Computed values

FeGaRu in Amm2 by HSE06 → net magnetic moment μ 1.3 μ_B/atom
BaEr2MnO5 in Immm by PBEsol → net magnetic moment μ 1.1 μ_B/atom
Cu2NiO2 in C2/c, uudd state by r2SCANh → net magnetic moment μ 0.0 μ_B/atom
Gd2CuO4 in I4/mmm, -2.4% uniaxial strain along [100], other dimensions held by r2SCAN → net magnetic moment μ 2.0 μ_B/atom
CrMn2O6Zn in R3, under biaxial strain of +1.5% in the (0001) plane by HSE06 → net magnetic moment μ 0.4 μ_B/atom
FeNiSe in P-3m1 by rev-vdW-DF2 → net magnetic moment μ 0.9 μ_B/atom
PbSiTm3 in Pm-3m by MVS → net magnetic moment μ 1.0 μ_B/atom
CFeGaZr2 in P4/mmm by HISS (remark: not the ground state) → net magnetic moment μ 0.6 μ_B/atom
C20H12N4NiS8 in P-1, at 4 GPa by MS-PBEl → net magnetic moment μ 0.0 μ_B/atom
Mn2TaS4 in C2/m by r2SCAN (remark: doubtful: it relaxed to a cell whose proportions differ from the given one's by over 8%) → net magnetic moment μ 1.3 μ_B/atom
Mn3N2 in I4/mmm, -3% [001] uniaxial strain by PBEsol (remark: not the ground state) → net magnetic moment μ 1.4 μ_B/atom
IrU in P21/c by LDA → net magnetic moment μ 0.4 μ_B/atom; vs expt.: saturation moment per atom = 0.25 μB (2 K, magnetisation along the easy axis)